InAuPd<sub>2</sub> (P4/mmm) was studied in HISS, where its calculated E<sub>gap</sub> equals 0.0 eV. Within HISS, Cr<sub>2</sub>MnSe<sub>4</sub> (P-1) (biaxial ε<sub>∥</sub> = -2%, (001) plane) (remark: doubtful) is found to have a calculated E<sub>gap</sub> of 1.7 eV. AlB<sub>3</sub>N<sub>4</sub> (P-4m2) (ε_[110] = -1.5%, uniaxial) was studied in evGW0@r²SCAN, where its calculated E<sub>gap</sub> equals 4.8 eV. Within DFT (PBEsol), SnY<sub>2</sub>MgO<sub>6</sub> (R-3) is found to have a calculated E<sub>gap</sub> of 4.0 eV. Within r²SCAN+SOC, AgZnIn2 (Amm2) is found to have a calculated E<sub>gap</sub> of 0.0 eV. K2PbZnF6 (Fm-3m) was studied in DD-r²SCANH, where its calculated E<sub>gap</sub> equals 7.6 eV. Within rev-vdW-DF2, GeO<sub>2</sub> (I-4m2) is found to have a calculated E<sub>gap</sub> of 3.8 eV. Experiment gives GeO2 (rutile, P42/mnm) a band gap of 4.6 eV (single crystal, spectroscopic ellipsometry). Within hybrid DFT (HSE06), Li2ZnSiSe4 (I-4) is found to have a calculated E<sub>gap</sub> of 3.7 eV. Within HSEsol, Nb3Mo (P4/mmm) is found to have a calculated E<sub>gap</sub> of 0.0 eV. VNbLu<sub>2</sub>O<sub>8</sub> (I-4) was studied in hybrid DFT (HSE06), where its calculated E<sub>gap</sub> equals 4.5 eV. Within HISS+SOC, MoHfVC<sub>3</sub> (P-3m1) is found to have a calculated E<sub>gap</sub> of 0.0 eV. Within HISS, ScRuRhGa (F-43m) is found to have a calculated E<sub>gap</sub> of 0.0 eV. ordered Sr<sub>0.5</sub>Ca<sub>0.5</sub>I<sub>2</sub> (P2/m) (biaxial ε<sub>∥</sub> = -1%, (100) plane) was studied in rev-vdW-DF2, where its calculated E<sub>gap</sub> equals 3.4 eV. Within hybrid DFT (HSE06), CdAuAgSiS<sub>4</sub> (I-4) is found to have a calculated E<sub>gap</sub> of 1.6 eV. HgLi<sub>2</sub>SiSSe<sub>3</sub> (Cm) was studied in DD-RSH-CAM, where its calculated E<sub>gap</sub> equals 2.7 eV. Within hybrid DFT (HSE06), Al2PtPd (P4/mmm) (on the lattice of Mg2PtPd) is found to have a calculated E<sub>gap</sub> of 0.0 eV.